{"compound": "rhombohedral Y2O3 (yttria)", "space_group": "R-3c, #167", "method": "MACE-MPA-0 (machine-learned potential)", "volume [Å³ per atom]": 15, "experimental value": "Y2O3 (Ia-3): volume = 14.91 Å³/atom (diffraction)"}